Simulation summary

crystal	symmetry	case	expt.	method	remark	result
MoPt2-type WPt2	-	-1.5% [100] uniaxial strain	-	EAM (force field)	without LO-TO splitting	highest phonon wavenumber at q = 0 (without LO–TO splitting) 135 cm⁻¹
cubic Cl1 Lu1 Se1	F-43m	-	-	r2SCAN meta-GGA	-	CBM effective mass 0.50 m₀
monoclinic ordered Cd0.2Zn0.8Se0.8Te0.2	Cm	-	-	HSE06 hybrid DFT	without LO-TO splitting	highest phonon wavenumber at q = 0 (without LO–TO splitting) 218 cm⁻¹
orthorhombic ordered K1.5Rb0.5PdH2	Amm2	-	-	DFT-LDA	-	hole effective mass (harmonic mean over directions) 1.270 m₀
BaCaAu2Ag2	P-3m1	at 8 GPa	-	SevenNet-l3i5 (machine-learned potential)	-	min. optical phonon freq. at Γ (imag. as negative) 46.39 cm⁻¹
CdMg2O3	P3m1	-	-	DFT (PBEsol)	doubtful	low-frequency dielectric constant 8
tetragonal Cu2 Li1 Se4 V1	P-42m	-	-	PET-OMAD-S (machine-learned potential)	without LO-TO splitting	highest phonon wavenumber at q = 0 (without LO–TO splitting) 410 cm⁻¹
trigonal Al6 As5 P1	P3m1	-	-	DFT (PBEsol)	-	hole effective mass (harmonic mean over directions) 0.311 m₀; isotropic shear modulus μ (Hill approximation) 39.17 GPa; E_VRH 99.97 GPa; single-crystal elastic constant C11 132.3 GPa; single-crystal elastic constant C12 52.09 GPa
cubic Mn3 O4 Zn1	P-43m	-	-	PBEsol+DMFT	not the ground state	highest long-lived on-site d-electron moment in the paramagnetic (PM) phase 4.818 Bohr magnetons; max. d-shell μ_inst 4.837 Bohr magnetons
cubic Ni1 Si2	Fm-3m	-	-	DFT (PBEsol)	-	calculated Eg 0.0 eV
tetragonal Ir8 Pd1 Pt1	P4/m	-	-	r2SCAN meta-GGA	-	N(E) within ~0.2 eV of EF 1.056 states/eV per atom
cubic Al2 In1 Sn1	Fm-3m	cell parameters taken from InGa2Sn	-	HSE06 hybrid DFT	doubtful	N(E) within ~0.2 eV of EF 0.486 states/eV per atom; ⟨vF⟩ 10.53 10⁵ m/s
rhombohedral Br1 Cl1 I1 La1	R3m	-	-	PET-MAD-S 1.6+D3(BJ) (machine-learned potential)	-	min. optical phonon freq. at Γ (imag. as negative) 69.66 cm⁻¹
tetragonal Mo2 Ni1 Pd1 Ti8	I4/mmm	-	-	HSE06 hybrid DFT	doubtful: it includes the strain energy of another functional's geometry	ΔHf -0.1 eV per atom
tetragonal O1 S1 Sb1	I4/mmm	+2% strain along the [110] axis, no transverse cell relaxation	-	HSE06 hybrid DFT	doubtful	calculated Eg 0.3 eV
trigonal Cd1 O1	P3m1	-	Cd1 O1 (rocksalt, Fm-3m): highest zone-centre phonon 262 cm⁻¹ (infrared measurements)	r2SCAN meta-GGA	without LO-TO splitting	highest phonon wavenumber at q = 0 (without LO–TO splitting) 460 cm⁻¹
tetragonal ordered Cs0.5Rb0.5LiTe	P4mm	-	-	r2SCAN+D3(BJ)-ATM	-	CBM effective mass 0.27 m₀
trigonal Li1 Se2 Y1	P-3m1	-	-	HSE06 hybrid DFT	-	calculated Eg 2.3 eV
CaMgSn	F-43m	-	CaMgSn (Pnma): volume 26.68 Å³/atom (diffraction)	PBEsol+D3	-	cell volume per atom 29 Å³ per atom
tetragonal Ba2 O1 Te1	P4/nmm	-	band gap 2.93 eV (single crystal, optical absorption edge)	CAM-B3LYP	-	calculated smallest direct gap 5.394 eV
trigonal ordered Sn0.125Ge0.25Si0.625	P3m1	-	-	DFT (PBEsol)	-	min. optical phonon freq. at Γ (imag. as negative) 44.94 cm⁻¹
tetragonal Al1 Ga1 Sr1 Te4	P4/nbm	-	-	PBEsol+D3(BJ)	-	cell volume per atom 30 Å³ per atom
Ga6AsSb5	P3m1	-	-	PET-OMAD-S (machine-learned potential)	-	bulk modulus K 50 GPa
cubic Ca1 La1 Mg2	Fm-3m	-	-	PET-OMAD-S (machine-learned potential)	-	isotropic shear modulus μ (Hill approximation) 17.79 GPa; E_VRH 44.62 GPa; single-crystal elastic constant C11 41.62 GPa; single-crystal elastic constant C12 24.61 GPa; single-crystal elastic constant C44 28.99 GPa; isotropic Poisson ratio (VRH) 0.254
orthorhombic ordered PbS0.75Se0.25	Pmmn	cell parameters taken from Hg4S3Se	-	r2SCAN meta-GGA	-	calculated Eg 0.0 eV
cubic Au1 Hf1 Mo1 Zr1	F-43m	-	-	PET-OMat-S (machine-learned potential)	-	min. optical phonon freq. at Γ (imag. as negative) 117.7 cm⁻¹
tetragonal B1 Co1 Pt1 Y2	P4/mmm	+3% isotropic strain within the (110) plane	-	MACE-MPA-0 (machine-learned potential)	-	strain energy Es 19.52 meV atom⁻¹; direction-averaged in-plane stress σip (positive for tension) 5.340 GPa
cubic Cu1 In1 Pt2	Fm-3m	-	-	HSEsol	-	cell volume per atom 15 Å³ per atom
orthorhombic ordered W0.5Mo0.5Pt	Pmm2	-	-	TM	-	N(E) within ~0.2 eV of EF 0.691 states/eV per atom; ⟨vF⟩ 3.760 10⁵ m/s
B11 TiAg	P4/nmm	+1.6% uniaxial strain along [110]	-	PBEsol+DMFT	-	highest long-lived on-site d-electron moment in the paramagnetic (PM) phase 0.072 Bohr magnetons; max. d-shell μ_inst 1.673 Bohr magnetons; quasiparticle mass enhancement 1.129
Ga3Al2AsSb4	Imm2	+1.5% uniaxial strain along [010]	-	HSEsol	-	calculated smallest direct gap 0.838 eV
trigonal F6 In1 Na1 Ti1	P312	-	-	MS-B86bl	-	ΔHf -2.8 eV per atom